K2CaCl4 (space group I4/mmm); r2SCAN; V/N 32.0 Å^3/atom
Bi₂O₆Te (space group Aea2), +0.75% biaxial strain in the (001) plane; r2SCAN; V/N 13.6 Å^3/atom
AsSbSeTe₂ (space group C2), at 4 GPa; PET-MAD-S 1.6 (machine-learned potential); V/N 27.3 Å^3/atom
C₄H₁₂Cl₂CoN₂₀ (space group P4nc), at 8 GPa; PET-OMat-S (machine-learned potential); V/N 8.4 Å^3/atom; vs experiment: C4H12Cl2CoN20 (P4nc) at ambient pressure: volume = 10.23 Å³/atom (153 K, diffraction)
AsBiHgSe (space group R3m); PET-OMAD-S (machine-learned potential); V/N 31.9 Å^3/atom
In2AlPAs2 (space group Imm2); PET-OMat-S (machine-learned potential); V/N 26.3 Å^3/atom
Au₅CoFePt (space group Pmm2); EAM (force field); V/N 15.2 Å^3/atom
HgS (space group Pm3̄m); mBEEF; V/N 20.6 Å^3/atom; vs experiment: HgS (F-43m): volume = 25.05 Å³/atom (diffraction)
BiIn (space group P4/nmm); PET-MAD-S 1.6 (machine-learned potential) (remark: doubtful: it relaxed to a cell whose proportions differ from the given one's by over 8%); V/N 31.8 Å^3/atom; vs experiment: volume = 29.88 Å³/atom (diffraction)
AlLiS₂ (space group R3m); PBEsol; V/N 17.0 Å^3/atom
MnZnZr₂ (space group P4/mmm), at 7.5 GPa; r2SCAN; V/N 16.3 Å^3/atom
GeNi₂Si (space group P4/nmm), -1.5% biaxial strain in the (001) plane; r2SCAN; V/N 11.9 Å^3/atom